DFT results

Compound & Space group & Functional & Remark & Volume [Å³/atom] & lab value \\
\hline
NaBeAs & P6$_3$/mmc, No. 194 & PET-OMat-S+D3(BJ) (machine-learned potential) & - & 17.9 & volume 18.85 Å³/atom (diffraction) \\
Tl4Bi & P-3m1 & PET-OMat-S (machine-learned potential) & - & 31.8 & - \\
PbHfO$_3$ & R3m, No. 160 & PET-OMat-S (machine-learned potential) & - & 14.6 & PbHfO3 (Pbam): volume 13.97 Å³/atom (diffraction) \\
V$_3$Mn & Cmmm, No. 65 & HSE06 & - & 12.2 & - \\
CaMnF$_6$ & R$\bar{3}$, No. 148 & HSE06 & doubtful: two programs disagree under PBEsol & 15.7 & - \\
LaCoGe & P4/nmm & r²SCAN+rVV10 & - & 20.7 & volume 20.60 Å³/atom (diffraction) \\
Mg$_2$CdZnTeSe$_3$ & Pmm2, No. 25 & r²SCAN & - & 27.6 & - \\
Mg2Y2LuIn & P-3m1 & PBEsol & - & 25.4 & - \\